Computed values

| Formula | Symmetry | System | experiment | Method | Remark | Result |
|---|---|---|---|---|---|---|
| Sr3La3P3TeSe2 | Cm | - | - | MS0 | doubtful | mean electron effective mass 0.41 m_e |
| Ga2AlAsSb2 | P3m1 | +2.25% uniaxial strain along [0001] | - | BEEF-vdW | - | volume 28.9 Å³/atom |
| CuIn₂PSe₂ | I4̄m2, no. 119 | at 8 GPa | - | hybrid DFT (HSE06) | - | volume 22.7 Å³/atom |
| InGaB2N3Sb | Cm | - | - | DFT (r2SCAN) | - | density 4.733 g/cm³; mean distance to the nearest neighbour 1.773 Å; lattice constant a 14.51 Å; lattice constant b 2.684 Å; lattice constant c 7.189 Å; β of the conventional cell 112.0 ° |
| LaYPS | R3m, no. 160 | - | - | DFT (PBEsol) | - | density of states within about 0.2 eV of the Fermi level 0.337 states/eV per atom; mean Fermi velocity 6.938 10⁵ m/s; shear modulus (Hill average) 52.74 GPa; Young's modulus (Hill average) 132.1 GPa; elastic constant C11 155.3 GPa; elastic constant C12 45.53 GPa |
| Sr₄GeSe₅ | I4, no. 79 | - | - | HSEsol | - | calculated smallest direct gap 3.118 eV |
| Gd3GaO | Pm-3m | - | - | PBEsol+SOC | not the ground state | net magnetic moment 4.22 μB/atom |
| Sc₂InAlN₄ | Pm, no. 6 | +2% uniaxial strain along [010] | - | DFT (r2SCAN) | - | static dielectric constant 12.7 |
| YScCu₄ | C2/m, no. 12 | - | - | DFT (PBEsol) | - | lowest optical phonon at the zone centre (negative if imaginary) 93.25 cm⁻¹ |
| Rb₂BaSrI₆ | R3, no. 146 | - | - | MACE-MPA-0 (machine-learned potential) | - | formation energy -1.80 eV/atom |
| InSbO3 | R3m | at 3 GPa | - | DFT (r2SCAN) | - | calculated band gap 3.82 eV |
| BaInGa₃ | I4̄m2, no. 119 | - | - | hybrid DFT (HSE06) | - | formation energy -0.46 eV/atom |
| Hf₂Co | I4/mcm, no. 140 | - | Hf2Co (E9_3, Fd-3m): band gap 0 eV (a metal, no gap) | LDA (VWN) | - | calculated band gap 0.00 eV |
| anti-ThCr2Si2-type La₂BiO₂ | - | -0.8% biaxial strain in the (001) plane | unstrained La2BiO2 (I4/mmm): a = 4.084 Å (powder) | DFT (r2SCAN) | - | lattice constant a 4.045 Å; lattice constant c 14.33 Å; density 7.345 g/cm³; mean distance to the nearest neighbour 2.635 Å; shortest distance from La to its first shell of neighbours 2.367 Å; longest distance from La to its first shell of neighbours 2.367 Å |
| Ca₂Au₂PSb | P3m1, no. 156 | at 3 GPa | - | HSEsol+SOC | - | density of states within about 0.2 eV of the Fermi level 0.015 states/eV per atom |
| ScCuPb | F4̄3m, no. 216 | - | - | WC | - | density of states within about 0.2 eV of the Fermi level 0.176 states/eV per atom; mean Fermi velocity 3.998 10⁵ m/s |
| ZnGa2SiN4 | I-42m | on the lattice of ZnGa2GeN4 | - | DFT (r2SCAN) | - | lowest optical phonon at the zone centre (negative if imaginary) 180.9 cm⁻¹; mean electronic relative permittivity 5.294; long-wavelength refractive index (mean over directions) 2.301; birefringence (extraordinary less ordinary index) -0.006 |
| RbHI₂ | I4/mcm, no. 140 | - | - | SevenNet-0 (machine-learned potential) | - | lowest optical phonon at the zone centre (negative if imaginary) -872.5 cm⁻¹ |
| ferroelectric sodium nitrite | - | - | optical gap 3.14 eV (293.15 K, optical absorption edge) | DFT (PBEsol) | - | calculated band gap 2.39 eV |
| Ga₂SeS | P2/m, no. 10 | - | - | hybrid DFT (HSE06) | - | mean distance from the Ga site to its 4 nearest neighbours 2.414 Å |
| MgTe (magnesium telluride) | R3m, no. 160 | - | MgTe (F-43m): band gap 3.67 eV (2 K) | hybrid DFT (HSE06) | - | calculated smallest direct gap 3.279 eV |
| Ir₂In₃ | P3̄m1, no. 164 | - | - | DFT-LDA | - | lowest optical phonon at the zone centre (negative if imaginary) 97.17 cm⁻¹ |
| RbI₂ | C2/m, no. 12 | on the lattice of CsI2 | - | RS-DDH | - | calculated band gap 3.38 eV |
| TlCl₂Br | Cm, no. 8 | at 4.5 GPa | - | B1WC | - | calculated band gap 2.81 eV |